First-principles data

Ga3AlO6 (space group Cm, monoclinic), neutral Al on the Ga site (site 1 of 3), 30 atoms/cell | PBE | calculated largest energy gap near the Fermi level 2.523 eV | calculated energy separation between the highest filled and lowest empty states 2.523 eV [observed: Al0.5Ga1.5O3 (alloy, monoclinic beta, C2/m): band gap 5.15 eV (film, XPS energy loss onset)]
GaAl5Sb6 (space group P3m1, trigonal), neutral Li interstitial, relative to the pure elements, supercell of 36 atoms | PBE+D3 (remark: doubtful: it includes the strain energy of another functional's geometry) | energy of formation 0.4 eV
CsCl-type YCu | PBEsol | N(E) within ~0.4 eV of EF 0.699 states/eV per atom
rubidium iron molybdate (RbFeMo2O8) (space group P-3m1, trigonal), (10-10) surface, d_slab = 9.7 Å | LDA | surface energy γ 1.8 J/m2
In4TeS3, two-dimensional (2D) nanosheet | PBE | mixing enthalpy ΔH_mix with respect to InS and InTe in the same 2D structure 6.749 meV/atom
TiCu2 (space group Cmcm, orthorhombic), (001) surface, d_slab = 10.9 Å | PET-OMAD-S (machine-learned potential) | surface energy γ 1.7 J/m2
TiNbSi2 (space group Immm, orthorhombic), (100) surface, d_slab = 3.6 Å | PW91 | N(E) within ~0.2 eV of EF 1.142 states/eV per atom
Zn2SeTe (space group P3m1) | GLLB-SC | harmonic average of the effective mass of holes over crystal directions 0.261 m0